First-principles data

Formula, Symmetry, System, Theory, Remark, Result, measured
GaScYN3, P3m1, +1% uniaxial strain along [1-100], DFT-r2SCAN, -, mean transverse strain -0.317 %, -
Zr3N, R-3c, -, DFT-PBEsol, -, bulk modulus 142 GPa, -
ZnCdMgS3, P3m1, "-3.6% biaxial strain in the (0001) plane, other dimensions held", HSEsol, -, theoretical band gap 2.83 eV, -
Al3ZnRu2, Cmmm, -, SevenNet-l3i5 (machine-learned potential), without LO-TO splitting, highest zone-center phonon 345 cm-1, -
rock salt MgS, -, -, DFT-PBEsol, -, lattice constant a 5.178 Å; density 2.696 g/cm³; mean distance to the nearest neighbour 2.589 Å; mean distance from S to its 6 nearest neighbours 2.589 Å, "a = 5.2 Å (cubic, 298 K), density = 2.68 g/cm³ (cubic, theoretical density)"
rhombohedral FeLaO3, -, -, PBEsol+DMFT, -, largest lasting moment of a d shell in the paramagnet 4.637 μB; largest instantaneous moment of a d shell 4.670 μB, -
AlTiSc2, Fm-3m, -, DFT-HSE06, -, density of states within about 0.2 eV of the Fermi level 0.493 states/eV per atom; spin polarisation near the Fermi level -14.76 %; largest spin moment on one atom 2.180 μB, -
Rh2In3, P-3m1, -2.4% uniaxial strain along [0001], HISS, -, theoretical band gap 0.00 eV, -
Mg4HfSnO8, F-43m, -, DFT (LDA), -, theoretical band gap 2.62 eV, -
trirutile-type Bi2MgO6, -, -1% biaxial strain in the (001) plane, DFT-PBEsol, -, "energy relative to the unstrained cell 1.661 meV/atom; mean in-plane stress, positive in tension -2.101 GPa", -
ordered CdCu2S1.5Se1.5, P3m1, -, r2SCAN+SOC, -, density of states within about 0.4 eV of the Fermi level 0.709 states/eV per atom, -
MgZr2C, R3m, -, DFT-r2SCAN, -, density 4.749 g/cm³; mean distance to the nearest neighbour 2.548 Å; lattice constant a 3.330 Å; lattice constant c 23.89 Å; mean distance from the Zr site to its 3 nearest neighbours 2.289 Å, -
Zr3YN4, Cmmm, -, DFT-r2SCAN, -, lattice constant a 6.593 Å; lattice constant b 9.302 Å; lattice constant c 3.282 Å; density 6.907 g/cm³; mean distance to the nearest neighbour 2.299 Å, -
Zn2CdSe3, P3m1, -, DFT-PBEsol, -, volume 24.2 Å³/atom, -
AuTa, P4/nmm, +1.2% uniaxial strain along [100], EAM (force field), without LO-TO splitting, highest zone-center phonon 137 cm-1, -
beta-BeO, -, -, DFT-r2SCAN, -, volume 7.1 Å³/atom, volume = 6.97 Å³/atom (diffraction)
YLa3S6, P3m1, -, DFT-PBEsol, -, volume 24.8 Å³/atom, -
SrPdO3, P6322, -, SevenNet-0 (machine-learned potential), -, bulk modulus 82 GPa, -
ThSrCl6, R-3, +1.5% shear strain between [11-20] and [0001], DFT-r2SCAN, -, energy relative to the unstrained cell 0.254 meV/atom; shear stress 0.166 GPa, -
SnLa2CaO6, R3, -, r2SCAN+D3(BJ), doubtful: it includes the strain energy of another functional's geometry, formation energy -3.14 eV/atom, -
NbMo3C2N2, P-3m1, -, DFT-HSE06, -, density of states within about 0.2 eV of the Fermi level 0.193 states/eV per atom, -
Au3AgY4Te2, Imm2, -, DFT-PBEsol, -, density of states within about 0.4 eV of the Fermi level 0.831 states/eV per atom; highest zone-centre vibration of the computed cell 212.8 cm⁻¹; energy of mixing from Y2Ag2Te and Y2Au2Te in the P-6m2 structure -6.162 meV/atom, -
YLaCN2O2, P3m1, -, DFT-r2SCAN, -, lowest optical phonon at the zone centre (negative if imaginary) 104.5 cm⁻¹, -
SrGe4O9, C2, on the lattice of CaGe4O9, DFT-r2SCAN, -, lowest optical phonon at the zone centre (negative if imaginary) 65.35 cm⁻¹; mean electronic relative permittivity 3.264; long-wavelength refractive index (mean over directions) 1.807, -
GaZn2NaO4, I-42m, -, DFT-PBEsol, -, lowest optical phonon at the zone centre (negative if imaginary) 138.1 cm⁻¹; mean electronic relative permittivity 4.042; long-wavelength refractive index (mean over directions) 2.010; birefringence (extraordinary less ordinary index) 0.008, -
Be4Te3O, Amm2, -, DFT-r2SCAN, -, density 4.723 g/cm³; mean distance to the nearest neighbour 2.056 Å; lattice constant a 3.813 Å; lattice constant b 9.183 Å; lattice constant c 8.733 Å; mean distance from O to its 4 nearest neighbours 1.898 Å, -
BaY2O4, Cmcm, -, HSE12s, -, theoretical band gap 4.66 eV, -
ordered In0.5Ga0.5S, C2, -, DFT-PBEsol, -, formation energy -0.50 eV/atom, -
CdAgAsS4, I-4, -, DFT-PBEsol, doubtful, hole mass (harmonic mean over directions) 0.435 m_e, -
Al2AgLiS4, I-4, -, DFT-PBEsol, -, elastic constant C13 51.06 GPa; elastic constant C33 74.45 GPa; elastic constant C44 30.78 GPa; Poisson's ratio (Hill average) 0.334; longitudinal speed of sound in a polycrystal 5.362 km/s; transverse speed of sound in a polycrystal 2.678 km/s, -
ordered W0.5Mo0.5PtAl2, Pmmm, -, DFT-r2SCAN, -, density 10.85 g/cm³; mean distance to the nearest neighbour 2.642 Å; lattice constant a 3.717 Å; lattice constant b 3.747 Å; lattice constant c 8.549 Å; mean distance from the W site to its 12 nearest neighbours 2.750 Å, -
AuSr2P, R-3m, -, DFT-r2SCAN, -, hole mass (harmonic mean over directions) 0.722 m_e; energy relative to the Fm-3m structure 0.00 meV/atom, -